| Compound | Space group | System | Theory | Remark | Result | measured |
|---|---|---|---|---|---|---|
| AgGaTeSe | No. 9 | electrons in the conduction band | HSE06 + SOC | - | peak relaxation-time-normalized power factor at 300 K 1.3 ×10¹⁰ W/(m K² s); peak relaxation-time-normalized power factor at 600 K 3.5 ×10¹⁰ W/(m K² s); peak relaxation-time-normalized power factor at 900 K 6.2 ×10¹⁰ W/(m K² s) | - |
| NaBaP | No. 189 | electrons in the conduction band | HSE06 + SOC | - | peak relaxation-time-normalized power factor at 300 K 2.8 ×10¹⁰ W/(m K² s); peak relaxation-time-normalized power factor at 600 K 8.2 ×10¹⁰ W/(m K² s); peak relaxation-time-normalized power factor at 900 K 16 ×10¹⁰ W/(m K² s) | - |
| In2Ti2O7 | C2/m | - | r2SCAN meta-GGA | - | highest phonon frequency ω_max 977 cm⁻¹; frequency of the highest longitudinal optical (LO) mode at the Γ point 977 cm⁻¹; phonon band center 365 cm⁻¹; Debye temperature Θ_D based on the mean phonon frequency ⟨ω⟩ 701 K; largest gap in the vibrational density of states (VDOS) 38 cm⁻¹; zero-point vibrational energy (ZPVE) 67.9 meV per atom | - |
| Fe₅B₃ | No. 140 | - | r2SCAN meta-GGA | - | highest phonon frequency ω_max 717 cm⁻¹; phonon band center 350 cm⁻¹; Debye temperature Θ_D based on the mean phonon frequency ⟨ω⟩ 671 K; largest gap in the vibrational density of states (VDOS) 79 cm⁻¹; zero-point vibrational energy (ZPVE) 65.1 meV per atom; specific isochoric heat capacity c_v at T = 298 K 0.499 J g⁻¹ K⁻¹ | - |
| Ca₃SnH₂ | No. 63 | - | r²SCAN + SOC | The undoped crystal's own electrons and holes change the coefficient by 10 μV/K or more up to 10¹⁹ per cm³ at 600 K and up to 10²⁰ at 900 K, and the second set's often at heavier doping and lower temperature too. Those values, of which some even have their sign reversed, hang on the gap, and on giving electrons and holes the same relaxation time. r2SCAN usually makes a gap too narrow. HSE06 gives these bands a gap of 0.51 eV | Seebeck coefficient S (undoped, DOS scattering, 300 K) -455 uV/K; Seebeck coefficient S (undoped, DOS scattering, 600 K) -308 uV/K; Seebeck coefficient S (undoped, DOS scattering, 900 K) -239 uV/K | - |
| Hf₂N | No. 164 | - | r2SCAN meta-GGA | - | volume per atom 15.5 Å3/atom | - |
| BaTeF | C2/m | - | r²SCAN+rVV10 | without LO-TO splitting | maximum zone-center phonon frequency (no LO-TO splitting) 230 cm⁻¹ | - |
| LaSi₃N₅ | No. 19 | - | r2SCAN meta-GGA | - | 1D u_rms(La) at 298 K 0.069 Å; 1D u_rms(Si) at 298 K 0.054 Å; 1D u_rms(N) at 298 K 0.070 Å | - |
| LiLa2SbO6 | P21/c | - | r2SCAN meta-GGA | - | volume per atom 12.9 Å3/atom | volume = 12.81 Å³/atom (diffraction) |
| Sr4Cu2WMoO12 | P4/m | - | r2SCAN meta-GGA | without LO-TO splitting | maximum zone-center phonon frequency (no LO-TO splitting) 839 cm⁻¹ | - |
| CaLaCrMoO₆ | No. 7 | - | r²SCAN+U and HSE06 | - | strongest infrared line wavenumber 556 cm⁻¹; maximum IR mode intensity 1514 km/mol; ΣI_IR 11567 km/mol; maximum polar-mode LO frequency ω_LO 758 cm⁻¹ | - |
| Cs2AlP3O10 | P21/c | at 600 K | r2SCAN meta-GGA | - | upper cut-off frequency enclosing 50% of the integrated spectral thermal conductivity κ(ω) for 100 nm grains 45 cm⁻¹; upper cut-off frequency enclosing 90% of the integrated spectral thermal conductivity κ(ω) for 100 nm grains 494 cm⁻¹ | - |